Ag7AuAl2Sb [Cm] was studied in r2SCAN+rVV10, where its D(E) averaged from about 0.4 eV below to about 0.4 eV above E_F equals 0.278 states/eV per atom.
The (010) surface of Sc4AsTe4 [C2/m] (8.0 Å film) was studied in HSE06, where its D(E) averaged from about 0.2 eV below to about 0.2 eV above E_F equals 0.379 states/eV per atom.
a PbCa2Br6(10-10) slab [P-31m] (18.9-Å-thick slab) was studied in SG4, where its calculated bandgap energy equals 3.59 eV.
Within HSE06, BiPdGd [F-43m] (remark: doubtful: the gap is so narrow that the bands may be crossed or inverted) is found to have a calculated bandgap energy of 0.10 eV. In experiments on it, the band gap is 0.08 eV (polycrystal, Arrhenius slope of high-temperature resistivity).
Within PET-OMat-S (machine-learned potential), Ga6Ni2RuCo3 [I4mm] is found to have a ΔH_f of -0.30 eV/atom.
Within LAK, Cd4SiGe3P4As4 [P1] (remark: doubtful: it includes the strain energy of another functional's geometry) is found to have an energy of mixing ΔE_mix (reference states: CdSiPAs and CdGePAs, both in space group Cc) of 0.937 meV/atom.
Within r²SCAN, Co5Cr2V [I4/mmm] (remark: doubtful: it includes the strain energy of another functional's geometry) is found to have a ΔH_f of 0.26 eV/atom.
ScCuSe2 [P3m1] was studied in MACE-MPA-0 (machine-learned potential), where its atomic volume equals 21.4 Å³/atom.
Within vdW-DF-cx, a neutral niobium-on-titanium antisite defect in NbTi2Ge2 [P4/mbm] (40 atoms/cell) is found to have a D(E) averaged from about 0.4 eV below to about 0.4 eV above E_F of 0.529 states/eV per atom.
Zn substituting for Sn in Zr5SnGe2 [Fmmm] (1 in 4) was studied in r2SCAN+SOC, where its ΔE_sub equals 1.63 eV.
Cu3AsS4 [P-43m] was studied in PBEsol (remark: doubtful: the average over energy may be far from the value at the Fermi level itself, and can even change the other way), where its D(E) averaged from about 0.4 eV below to about 0.4 eV above E_F equals 0.399 states/eV per atom.
VCl3 [P-31m] was studied in PBEsol, where its D(E) averaged from about 0.2 eV below to about 0.2 eV above E_F equals 1.048 states/eV per atom, its spin polarisation in the vicinity of the Fermi level equals 100 % and its max. atomic spin moment m_s equals 1.825 Bohr magnetons.
A phosphorus atom occupying a sulfur lattice site in dititanium trisulfide (Ti2S3) [R-3] (1 in every 18 substituted) was studied in HSE06, where its D(E) averaged from about 0.4 eV below to about 0.4 eV above E_F equals 0.362 states/eV per atom.
Within PBEsol, ZrHf5C6 [P-3m1] is found to have a D(E) averaged from about 0.4 eV below to about 0.4 eV above E_F of 0.150 states/eV per atom.
A neutral interstitial hydrogen atom in AuAsTe [P-1] (30 atoms/cell) was studied in r²SCAN, where its D(E) averaged from about 0.4 eV below to about 0.4 eV above E_F equals 0.311 states/eV per atom.
a Rh2WMg(110) slab [P4/mmm] (6.1-Å-thick slab) was studied in HISS, where its D(E) averaged from about 0.2 eV below to about 0.2 eV above E_F equals 0.303 states/eV per atom.
Within HSE06, the (10-10) surface of Mg3La3AuIn2 [P-62m] (6.6 Å film) is found to have a work function Φ of 2.69 eV.
Within HISS, a neutral interstitial hydrogen atom in EuRbAsS3 [P2_1/c] (24 atoms/cell) is found to have a calculated largest energy gap near the Fermi level of 1.975 eV, a calculated gap between the highest occupied and lowest unoccupied levels of 0.224 eV, a cell spin magnetic moment of 27 Bohr magnetons and a max. atomic spin moment m_s of 6.912 Bohr magnetons. Experimentally, undoped EuRbAsS3 (P21/c) has a band gap of 2.0 eV.
TaPt3TeSe7 [Pm] was studied in HSE06+D3(BJ) (remark: doubtful: it includes the strain energy of another functional's geometry), where its ΔH_f equals -0.48 eV/atom.
Zn4Ag4TaSc7 [C2/m] (two widely spaced dopants) was studied in BEEF-vdW, where its D(E) averaged from about 0.4 eV below to about 0.4 eV above E_F equals 0.953 states/eV per atom.
Within r²SCAN, Mg15CuSi8 [Cm] is found to have a D(E) averaged from about 0.4 eV below to about 0.4 eV above E_F of 0.216 states/eV per atom.
Within WC, a lithium atom occupying a gallium lattice site in indium gallium zinc oxide (InGaZnO4) [R3m] (1 in every 7 substituted) is found to have a cell spin magnetic moment of 2 Bohr magnetons and a max. atomic spin moment m_s of 0.243 Bohr magnetons.
Within LDA, a nitrogen atom occupying an oxygen lattice site in LaK2O6I [Fm-3m] (4.17% N doping) is found to have a cell spin magnetic moment of 1 Bohr magnetons and a max. atomic spin moment m_s of 0.793 Bohr magnetons.
Within SCAN+rVV10, BiCu6SbTe8 [Amm2] is found to have a D(E) averaged from about 0.4 eV below to about 0.4 eV above E_F of 0.426 states/eV per atom.